{"compound": "W2Se3Te", "space_group": "P3m1", "method": "GW (G0W0@r2SCAN)", "calculated largest spacing between adjacent energy levels near the Fermi level [eV]": 1.010, "calculated electronic gap between occupied and empty levels [eV]": 1.010}
{"compound": "InKBr3", "space_group": "P-3, no. 147", "system": "Tl-on-In substitution (TlIn) (site 2 of 2), 1-in-8 replacement", "method": "DD-RSH-CAM", "calculated largest spacing between adjacent energy levels near the Fermi level [eV]": 4.125, "calculated electronic gap between occupied and empty levels [eV]": 4.125}
{"compound": "Zn7Se5Te2", "space_group": "R3m", "method": "DFT (PBEsol)", "remark": "doubtful: it relaxed to a cell whose proportions differ from the given one's by over 8%", "calculated largest spacing between adjacent energy levels near the Fermi level [eV]": 0.474, "calculated electronic gap between occupied and empty levels [eV]": 0.474}
{"compound": "Fr2GeP2", "space_group": "Ibam, no. 72", "method": "DFT (r2SCAN)", "calculated largest spacing between adjacent energy levels near the Fermi level [eV]": 1.326, "calculated electronic gap between occupied and empty levels [eV]": 1.326}
{"compound": "MgCdSSe", "space_group": "Cm", "system": "neutral Cd interstitial, 36-atom cell", "method": "r2SCANh", "remark": "doubtful", "calculated largest spacing between adjacent energy levels near the Fermi level [eV]": 1.392}
{"compound": "HgCd5Te6", "space_group": "P1, no. 1", "method": "r2SCAN+SOC", "calculated largest spacing between adjacent energy levels near the Fermi level [eV]": 0.515, "calculated electronic gap between occupied and empty levels [eV]": 0.515}
{"compound": "PbCd5S3Te3", "space_group": "Cm", "system": "neutral Te vacancy (next to 2 Cd and 2 Pb), 36-atom cell", "method": "hybrid DFT (HSE06)", "calculated largest spacing between adjacent energy levels near the Fermi level [eV]": 1.207, "calculated electronic gap between occupied and empty levels [eV]": 1.207}
{"compound": "K2SrTa2O7", "space_group": "I4/mmm", "method": "DFT-LDA", "calculated largest spacing between adjacent energy levels near the Fermi level [eV]": 1.893, "calculated electronic gap between occupied and empty levels [eV]": 1.893, "experimental value": "band gap 3.8 eV (powder, diffuse reflectance)"}
{"compound": "Pb2MgS2Se", "space_group": "P3m1, no. 156", "system": "Sb-on-Se substitution (SbSe), 1-in-4 replacement", "method": "hybrid DFT (HSE06)", "calculated largest spacing between adjacent energy levels near the Fermi level [eV]": 0.766, "calculated electronic gap between occupied and empty levels [eV]": 0.000}
{"compound": "TlMnAlF6", "space_group": "P312", "system": "Cl substituting for F, 1 in 18", "method": "hybrid DFT (HSE06)", "calculated largest spacing between adjacent energy levels near the Fermi level [eV]": 5.184, "calculated electronic gap between occupied and empty levels [eV]": 5.184, "net spin magnetisation per cell [μB]": 15, "maximum site-projected spin moment [μB]": 4.465}
{"compound": "HgCd2Mg3Te6", "space_group": "P3m1, no. 156", "method": "TASK", "calculated largest spacing between adjacent energy levels near the Fermi level [eV]": 1.301, "calculated electronic gap between occupied and empty levels [eV]": 1.301}
{"compound": "IrPTe", "space_group": "P21/c", "system": "Sb substituting for P, 1 in 8", "method": "hybrid DFT (HSE06)", "calculated largest spacing between adjacent energy levels near the Fermi level [eV]": 1.117, "calculated electronic gap between occupied and empty levels [eV]": 1.117}
{"compound": "Al3N2P", "space_group": "Cm, no. 8", "system": "neutral P-site vacancy (VP) (site 1 of 2), calculated in a cell of 36 atoms", "method": "GW (G0W0@r2SCAN)", "calculated largest spacing between adjacent energy levels near the Fermi level [eV]": 0.839, "calculated electronic gap between occupied and empty levels [eV]": 0.839}
{"compound": "GaIn3As4", "space_group": "P-4m2, no. 115", "system": "neutral In-on-Ga antisite defect (InGa), calculated in a cell of 32 atoms", "method": "hybrid DFT (HSE06)", "calculated largest spacing between adjacent energy levels near the Fermi level [eV]": 0.536, "calculated electronic gap between occupied and empty levels [eV]": 0.536, "experimental value": "undoped GaIn3As4 (alloy, F-43m): band gap 0.57 eV (13 K, photoluminescence)"}
{"compound": "Hf5S4Se6", "space_group": "P-1, no. 2", "system": "As-on-S substitution (AsS) (site 2 of 2), 1-in-8 replacement", "method": "HSE06+D3(BJ)", "calculated largest spacing between adjacent energy levels near the Fermi level [eV]": 1.003, "calculated electronic gap between occupied and empty levels [eV]": 0.000, "experimental value": "undoped HfS0.8Se1.2 (alloy, CdI2-type layered hexagonal, P-3m1): band gap 1.54 eV (300 K, optical absorption)"}
{"compound": "fergusonite NbYO4", "space_group": "C2/c, no. 15", "system": "Au-on-Nb substitution (AuNb), 1-in-8 replacement", "method": "optPBE-vdW", "calculated largest spacing between adjacent energy levels near the Fermi level [eV]": 1.578, "calculated electronic gap between occupied and empty levels [eV]": 1.578, "experimental value": "NbYO4 (C2/c): optical gap 4.4 eV (at an unstated temperature, from Tauc plots of transmittance, on a single crystal)"}
{"compound": "GaS", "space_group": "R-3m, no. 166", "system": "Al-on-Ga substitution (AlGa), x_Al = 12.5%", "method": "DSH", "calculated largest spacing between adjacent energy levels near the Fermi level [eV]": 2.923, "calculated electronic gap between occupied and empty levels [eV]": 2.923, "experimental value": "GaS (3-layer polytype, R-3m): band gap 2.55 eV (film, room-temperature photoluminescence)"}
{"compound": "rock-salt CdS", "space_group": "Fm-3m", "method": "hybrid DFT (HSE06)", "calculated largest spacing between adjacent energy levels near the Fermi level [eV]": 1.178, "calculated electronic gap between occupied and empty levels [eV]": 1.178, "experimental value": "CdS (phase not stated): band gap 2.42 eV (direct, bulk)"}
{"compound": "delafossite GaCuO2", "space_group": "R-3m, no. 166", "method": "DFT (r2SCAN)", "calculated largest spacing between adjacent energy levels near the Fermi level [eV]": 1.270, "calculated electronic gap between occupied and empty levels [eV]": 1.270, "experimental value": "band gap 2.55 eV (powder, optical absorption)"}
{"compound": "SnS2", "space_group": "I41/amd, no. 141", "system": "Se-on-Sn substitution (SeSn), 1-in-8 replacement", "method": "hybrid DFT (HSE06)", "calculated largest spacing between adjacent energy levels near the Fermi level [eV]": 1.661, "calculated electronic gap between occupied and empty levels [eV]": 1.661, "experimental value": "undoped SnS2 (2H polytype, hexagonal layered, P-3m1): band gap 2.25 eV (single crystal, 300 K, FTIR optical absorption)"}
{"compound": "ZrO2", "space_group": "P42/nmc, no. 137", "method": "PBE0", "calculated largest spacing between adjacent energy levels near the Fermi level [eV]": 6.492, "calculated electronic gap between occupied and empty levels [eV]": 6.492, "experimental value": "band gap 5.8 eV (tetragonal)"}
{"compound": "AuAgK4P2", "space_group": "C2/m, no. 12", "method": "DFT (r2SCAN)", "calculated largest spacing between adjacent energy levels near the Fermi level [eV]": 1.292, "calculated electronic gap between occupied and empty levels [eV]": 1.292}
{"compound": "SnSiGe2", "space_group": "Pmm2", "system": "Pb substituting for Sn (site 3 of 3), 12.5% Pb", "method": "hybrid DFT (HSE06)", "calculated largest spacing between adjacent energy levels near the Fermi level [eV]": 0.267, "calculated electronic gap between occupied and empty levels [eV]": 0.267}
{"compound": "Ga8Te4Se3S", "space_group": "P1, no. 1", "system": "Si-on-Ga substitution (SiGa) (site 3 of 8), 1-in-16 replacement", "method": "HSE06+D3(BJ)", "remark": "doubtful: a missing or small moment may come from starting with too little spin, or none", "calculated largest spacing between adjacent energy levels near the Fermi level [eV]": 0.467, "calculated electronic gap between occupied and empty levels [eV]": 0.000, "net spin magnetisation per cell [μB]": 0.000, "maximum site-projected spin moment [μB]": 0.002}